- ZnMnCl₄ [Fdd2, orthorhombic]: a study of an altermagnet's splitting in HSE06 (with r²SCAN+U+rVV10's k-mesh correction) average altermagnetic splitting ⟨ΔE⟩ from HSE06 0.086 eV
- BiB₂AsO₆ [P1, triclinic]: r²SCAN ρ 5.14 g/cm^3, ΔE vs. competing phases 47 meV atom⁻¹, cohesion energy 5.38 eV atom⁻¹
- K2S2O8 [P-1]: r²SCAN mean atomic volume 15 Å³ per atom [measured: volume 14.60 Å³/atom (diffraction)]
- zircon-type LuPO₄: r²SCAN mean atomic volume 11 Å³ per atom [measured: volume 11.45 Å³/atom (diffraction)]
- K₂CuFeO₄ [R-3m, rhombohedral]: r²SCAN+U ρ 4.44 g/cm^3, ΔE vs. competing phases 157 meV atom⁻¹
- CrNbO4 [I41md]: HSE calculated electronic band gap 3.5 eV [measured: CrNbO4 (alloy, P42/mnm): band gap 2.39 eV (UV-vis diffuse reflectance)]
- La₂Rh₅B₄ [Fmmm, orthorhombic]: r²SCAN ρ 8.85 g/cm^3, cohesion energy 6.20 eV atom⁻¹, N(EF) 0.34 per eV per atom
- NdYOs₃Si₃ [P4/nmm, tetragonal], nonmagnetic calculation: r²SCAN incompressibility 130 GPa
- CsCrTe [P4/nmm, tetragonal]: r²SCAN+rVV10 fit to orders magnon bandwidth from energy mapping 106 meV, paramagnetic Curie temperature θp by total-energy mapping of magnetic orders -1096 K, magnon speed from a fit to the energies of magnetic configurations 37.5 km/s
- TaVCoB₅ [Cmcm, orthorhombic]: r²SCAN (remark: the magnetic order is undecided) largest atom-resolved magnetic moment 0.50 μB, magnetisation μ0M 0.00 T, unsigned degree of spin polarisation at EF 0.0 %, lowest energy among non-FM spin configurations, referenced to FM -3 meV per magnetic atom
- NiCoVSe₄ [Imma, orthorhombic]: r²SCAN mean atomic volume 19 Å³ per atom
- LaGaO3 [Imma]: r²SCAN+rVV10 magnetic moment per atom 0.0 μ_B/atom